Computed values

crystal  symmetry  system  functional  remark  result  expt.
B3 OZn  -  -2.4% strain applied along the [001] axis  PET-OMAD-S (machine-learned potential)  without LO-TO splitting  highest zone-center phonon 388 cm⁻¹  OZn (P63mc): highest zone-centre phonon 552 cm⁻¹ (the silent B1 mode, at 10 K, by inelastic neutron scattering, on a single crystal)
GeTi3  Pm-3n  using the Ti3Sn cell parameters  DFT (LDA)  -  density of states within about 0.2 eV of the Fermi level 1.626 states/eV per atom; largest spin moment on one atom 0.000 μB  -
AlLa2Rh2Si  P4mm  -  AM05  -  volume 21.2 Å³ per atom  -
HfPt4  I4/m  -  HSEsol  -  density of states within about 0.2 eV of the Fermi level 0.691 states/eV per atom  -
ordered In0.5Ga0.5As0.75Sb0.25  P3m1  1 GPa  SevenNet-0 (machine-learned potential)  -  lowest optical phonon at the zone centre (negative if imaginary) 27.80 cm⁻¹  -
CN2NbTa5  P3m1  -  DFT-PBEsol  -  shear modulus (Hill average) 134.5 GPa; Young's modulus (Hill average) 347.1 GPa; elastic constant C11 466.1 GPa; elastic constant C12 149.9 GPa; elastic constant C13 194.4 GPa; elastic constant C33 473.5 GPa  -
PbB2Se4  I422  -  DFT-HSE06  -  computed smallest direct gap 2.815 eV  -
FS2Ta  Imma  -  DFT-PBEsol  -  density of states within about 0.2 eV of the Fermi level 0.177 states/eV per atom; shear modulus (Hill average) 45.72 GPa; Young's modulus (Hill average) 118.3 GPa; Poisson's ratio (Hill average) 0.294; longitudinal speed of sound in a polycrystal 5.712 km/s; transverse speed of sound in a polycrystal 3.087 km/s  -
AgGaHf  P-6m2  -  PET-OMat-S (machine-learned potential)  -  shear modulus (Hill average) 53.01 GPa; Young's modulus (Hill average) 138.0 GPa; elastic constant C11 201.1 GPa; elastic constant C12 82.83 GPa; elastic constant C13 78.28 GPa; elastic constant C33 166.0 GPa  -
GaHNaP  P3m1  -  DFT-r2SCAN  -  volume 17.2 Å³ per atom  -
Mo3Cu2Al3  P3m1  -  DFT-r2SCAN  -  density 6.714 g/cm³; mean distance to the nearest neighbour 2.520 Å; lattice constant a 4.267 Å; lattice constant c 7.778 Å; mean distance from the Mo site to its first shell of neighbours 2.820 Å  -
I4InLiNa2  I4/mmm  -  WC  -  hole mass (harmonic mean over directions) 0.202 m_e; shear modulus (Hill average) 8.71 GPa; Young's modulus (Hill average) 22.61 GPa; elastic constant C11 43.36 GPa; elastic constant C12 4.47 GPa  -